W2TiVO8 (Cmmm) by MACE-MPA-0 (machine-learned potential) (remark: doubtful: it relaxed to a cell whose proportions differ from the given one's by over 8%) → VRH shear modulus G 68.67 GPa, polycrystalline Young's modulus (Hill) 182.4 GPa, Poisson's ratio (Voigt–Reuss–Hill average) 0.329, polycrystalline P-wave velocity 6.140 km s⁻¹, S-wave velocity of the polycrystalline material 3.103 km s⁻¹, θD from elastic constants 458.4 K
defect stannite zinc indium selenide (1 0 1) surface, 15.7 Å film by DFT (PBE) → computed band gap 0.9 eV [experiment: ZnIn2Se4 (I-42m): band gap 1.82 eV (film, 293 K, optical absorption)]
CsRbNi2Cl6 (P-6m2), neutral Cl vacancy (site 1 of 2), 30-atom cell, from the pure elements by DFT (PBEsol) (remark: doubtful: it includes the strain energy of another functional's geometry) → formation energy E_f 2.3 eV
Sc4SeS5, sheet by HSE06 hybrid DFT (remark: doubtful) → electron affinity χ 5.0 eV
SnGeS2 (0 1 0) surface (Cm), 7.9 Å film by vdW-DF2 (remark: doubtful: it includes the strain energy of another functional's geometry) → surface energy γ 0.2 J m-2
L11 CoPt (R-3m), (11-20) surface, 8.1 Å film by DFT (PBE) → magnetic moment per atom 1.2 μB/atom
SnSi3 (Pmma) by DFT (PBEsol) → computed band gap 0.0 eV
KO4Br (0 0 1) surface (I41/a), 9.8 Å film by DFT (PBEsol) (remark: doubtful) → shortest nearest-neighbor distance 1.651 Å
Nb2SC MAX phase (P63/mmc), O substituting for C, 1 in 8 by DFT (PBEsol) → density of states within about 0.4 eV of the Fermi energy 0.476 states/eV per atom
In3AlGa2Se6, sheet by DFT (PBE) (remark: doubtful) → electron affinity χ 4.6 eV
WMoAl10 (P312), neutral Mo on the Al site (site 5 of 5), 36-atom cell by DFT (PBE) → mean outward NN displacement Δr around the defect -0.019 Å, maximum host-atom displacement Δr_max 0.035 Å
SnPtS2Se2 (P3m1) by PBE+D3(BJ) → computed largest energy gap near the Fermi level 0.205 eV, computed energy of the lowest unoccupied state relative to the highest occupied state 0.205 eV